Calculated properties

PBE+D3(BJ) predicts that WTaS₂Se₂ in P6̄m2, #187 has an average DOS within approximately ±0.4 eV of the Fermi level of 0.362 states/eV per atom.
PBEsol+U predicts that AgNa₃O₂ in R3̄c, #167 has an average volume per atom of 15.8 Å³/atom. As measured, AgNa3O2 (Ibam) has a volume of 14.68 Å³/atom (diffraction).
PBE+D3(BJ) predicts that Ga substituting for Mg in H4MgZnO4 in C2/m (1 in 4) has an energy of substitution of 4.25 eV.
DFT (PBEsol) predicts that Cd₈SeS₃Te₄ in P3m1, #156 has an average volume per atom of 29.8 Å³/atom.
DFT (r2SCAN) predicts that K₃B₂Ta₂NbO₁₂ in Amm2, #38 has a mean nearest-neighbour (NN) distance of niobium for a coordination number of 6 of 1.980 Å.
DFT (PBE) predicts that SbVSe₄(110) surface in Imma, #74 (10.3 Å thick layer) (remark: doubtful: it includes the strain energy of another functional's geometry) has an E_surf of 0.14 J/m².
DFT (PBEsol) predicts that carbon substituting for nitrogen (site 5 of 5) in AlIn₃ScN₅ in R3m, #160 (substitution level 1/15) has a total spin magnetic moment of the cell of 1 Bohr magnetons and a max. atomic spin moment m_s of 0.309 Bohr magnetons.
PET-OMAD-S (machine-learned potential) predicts that CuY₂NaS₄ in Cmcm, #63 has an enthalpy of formation of -1.68 eV atom⁻¹.
vdW-DF predicts that PbGeTi2O6 in I4mm has a m_h* (harmonic average over directions) of 0.879 m_e and a highest phonon frequency at q = 0 for the cell used in the calculation of 820.8 cm⁻¹.
HSE06@PBE predicts that the (010) surface of SnGeO4 in Cmmm (16.4 Å film) has a calculated minimum direct band gap of 2.515 eV.
DFT (PBEsol) predicts that a neutral W vacancy (next to 8 Mo) in W4Mo3 in I4/mmm (35-atom cell, W-rich) (remark: doubtful) has a formation energy E_f of 3.14 eV.
MACE-MPA-0 (machine-learned potential) predicts that Fe₆LiGe₄(0001) surface in R3̄m, #166 (6.4 Å thick layer) has an E_surf of 1.44 J/m².
PBE+D3(BJ) gives a 2D form of ZnSiS₃ in R3m, #160 (3-layer) an average DOS within approximately ±0.2 eV of the Fermi level of 0.240 states/eV per atom.
PET-OMAD-S (machine-learned potential) predicts that YSc2AlN4 in Pmmm has an average volume per atom of 11.3 Å³/atom.
DFT (PBE) gives Nb₂SbO₇F in Amm2, #38 a calculated band-gap energy of 0.88 eV.
PBE+D4 gives a neutral Te vacancy (site 4 of 4) in Cd3SeTe2 in P3m1 (36-atom cell, from the pure elements) (remark: doubtful: it includes the strain energy of another functional's geometry) a formation energy E_f of 2.24 eV.